When As1 Pt1 Y1 in P6_3/mmc, no. 194 is calculated with r²SCAN, the formation energy is -1.38 eV/atom.
We ran r²SCAN on C1 Na1 Nb2 S2 in P-3m1, no. 164 and found that its formation energy is -1.15 eV/atom.
When Li2SbAsTe4 in R-3m is calculated with r2SCAN+rVV10, the formation energy is -0.44 eV/atom.
We ran r²SCAN on As1 Se1 W1 in Amm2, no. 38 and found that its formation energy is -0.23 eV/atom.
We ran r²SCAN on CrB-type nickel monoboride and found that its formation energy is -0.24 eV/atom. Experiment gives it a formation enthalpy of -46 kJ/mol (quoted from thermochemical reference data).
When Li2Rh6B3 in P-6m2 is calculated with r²SCAN, the formation energy is -0.26 eV/atom.
When Al1 Ga3 O6 in R3, no. 146 is calculated with HSE06, the formation energy is -2.23 eV/atom.
We ran rev-vdW-DF2 on GaICl4 in C2/m and found that its formation energy is -0.87 eV/atom.
We ran r²SCAN on NiAlSi in P4/nmm and found that its formation energy is -0.48 eV/atom.
When LaCuS2 in P21/c is calculated with r²SCAN, the formation energy is -1.69 eV/atom.
We ran r²SCAN on TbTe (terbium monotelluride) in P6_3/mmc, no. 194 and found that its formation energy is -1.50 eV/atom. When TbTe (Fm-3m) is measured, the formation enthalpy is -340 kJ/mol (powder, 298 K, EMF of concentration cells).
When Cu1 Ga1 Se4 Sn1 in I-4, no. 82 is calculated with r²SCAN, the formation energy is -0.51 eV/atom.
When B3 K6 N9 O6 in R32, no. 155 is calculated with r²SCAN, the formation energy is -1.25 eV/atom.
When Br17 Li10 Sc3 Te1 in I-4c2, no. 120 is calculated with r²SCAN, the formation energy is -1.77 eV/atom.
When In1 S1 Se1 Ta1 in P3m1, no. 156 is calculated with r²SCAN, the formation energy is -0.87 eV/atom.
We ran r²SCAN on C1 O4 Sr2 in Amm2, no. 38 and found that its formation energy is -2.48 eV/atom.